DFT results

Formula; Symmetry; Case; experiment; Theory; Remark; Result
C4 Si2 Ti1 W1; P3m1; P3m1-type order, 40% pairs of dissimilar atoms; -; rSCAN; doubtful: it includes the strain energy of another functional's geometry; ΔE relative to the P3m1 ordered structure (20% unlike pairs) 65.96 meV/atom
Y4NiGa3; Imm2; -; -; DFT-HSE06; -; calculated E_gap 0.0 eV
Co1 La1; P63/mmc; -1% (0001) biaxial strain; -; MACE-MPA-0 (machine-learned potential); -; "strain-induced change in total energy 1.573 meV/atom; direction-averaged in-plane stress σip (positive for tension) -1.102 GPa"
Ag5Zn2; P-1; -; -; PET-MAD-S 1.6 (machine-learned potential); -; average volume per atom 16 Å³/atom
ZrPd5Ga; P4/mmm; +1% uniaxial strain along [001]; -; rMS-RPBEl; -; near-Fermi-level density of states (DOS, window half-width ≈ 0.2 eV) 0.190 states/eV per atom
Al1 Pt12 Si3; P4/mmm; -; -; mBEEF; -; average volume per atom 14 Å³/atom
Bi3 Li4 Sb1 Sr4; I4mm; -; -; DFT-r2SCAN; -; hole conductivity effective mass (directional harmonic mean) 0.236 m_0
TiW2Re4; I4mm; -; -; DFT-PBEsol; -; heat of formation 0.0 eV per atom
ZrTiGe2O8; I-4; -; -; DFT-r2SCAN; -; average volume per atom 10 Å³/atom
MgCuZn2Se4; I-42m; -; -; DFT (LDA); -; average volume per atom 22 Å³/atom
Be1 Se2 Zn1; P1; -; -; M06-SX; -; calculated E_gap 3.7 eV
Cr1 Fe1 Ru2 Ta2; C2/m; -; -; r²SCAN+rVV10; doubtful; magnetic moment per atom 0.2 μ_B/atom
Cu1 Pd1; R-3m; -; Cu1 Pd1 (Pm-3m): formation enthalpy = -25.3 kJ/mol; SCAN; -; heat of formation -0.1 eV per atom
Fe8 Mg1 V3; R3m; -; -; DFT-PBEsol; doubtful; heat of formation 0.0 eV per atom
Cd2 Se1 Te1; P3m1; -; -; HISS; -; calculated E_gap 1.4 eV
Al1 Fe14 Pb1; Cmmm; constrained to the Fe14AlGe lattice; -; GAM; -; magnetic moment per atom 2.2 μ_B/atom
Au1 Zn3; Pmm2; -; -; PET-OMAD-S (machine-learned potential); without LO-TO splitting; highest Γ-point phonon frequency 201 cm⁻¹
BNH5Br; Cmc21; -; -; HLE17; -; "photon energy at which the absorption coefficient reaches 10 μm⁻¹ 7.074 eV; optical reflectance for 589 nm light 5.271 %; n at 589 nm 1.596; imaginary part of the refractive index at 589 nm 0.000; n at 193 nm 1.882; imaginary part of the refractive index at 193 nm 0.000"
KLaTi2O6; Amm2; on the lattice of KLaZr2O6; -; SCAN; -; calculated E_gap 2.7 eV
Ag1 Cu1 P2 Rb4; C2/m; C2/m-type order, 100% pairs of dissimilar atoms; -; DFT-r2SCAN; -; average volume per atom 30 Å³/atom
Ag1 Ba1 Bi1 S3; P21/m; -; -; MACE-MPA-0 (machine-learned potential); -; heat of formation -0.9 eV per atom
Cu1 F6 Mo1; R-3; -; -; DFT-PBEsol; -; average volume per atom 13 Å³/atom
Al5 Ni4 Ti1; P4/mmm; -; -; DFT (LDA); doubtful: it includes the strain energy of another functional's geometry; heat of formation -0.6 eV per atom
Mn5Fe2Pt7; P4/mmm; -; -; mBEEF; not the ground state; "near-Fermi-level density of states (DOS, window half-width ≈ 0.4 eV) 0.515 states/eV per atom; spin polarization around the Fermi energy -41.62 %; maximum atom-resolved spin moment 4.105 Bohr magnetons"
SrB2PtO6; R-3; -; -; DFT-r2SCAN; doubtful: two programs disagree under PBEsol; imaginary part of the refractive index at 193 nm 0.441
Au1 La1 Pd1 Sn2; P4/nmm; -0.75% strain applied along the [110] axis; -; DFT-r2SCAN; -; average volume per atom 23 Å³/atom
P1 Pb1 Pt5; P4/mmm; -2.4% (110) biaxial strain; -; DFT-r2SCAN; -; "near-Fermi-level density of states (DOS, window half-width ≈ 0.2 eV) 0.408 states/eV per atom; strain-induced change in total energy 22.18 meV/atom; direction-averaged in-plane stress σip (positive for tension) -8.708 GPa"
Ba1 Cu4 Sr2; Immm; -; -; PET-OMat-S (machine-learned potential); -; average volume per atom 27 Å³/atom
As1 B3 In2 N4; Imm2; under biaxial strain of +4.5% in the (001) plane, other dimensions fixed; -; r²SCAN+D3(BJ); doubtful: the k-mesh, or the interpolation on it, may be too coarse; near-Fermi-level density of states (DOS, window half-width ≈ 0.2 eV) 0.217 states/eV per atom
Al1 Ga3 In2 Zn2; Immm; -; -; DFT (LDA); -; near-Fermi-level density of states (DOS, window half-width ≈ 0.2 eV) 0.322 states/eV per atom
Ag2 Bi1 F8; C2/m; -; -; SevenNet-0 (machine-learned potential); doubtful: it includes the strain energy of another functional's geometry; heat of formation -1.5 eV per atom
Mg2PdH4; I4/mmm; -; -; LDA (VWN); -; near-Fermi-level density of states (DOS, window half-width ≈ 0.2 eV) 0.123 states/eV per atom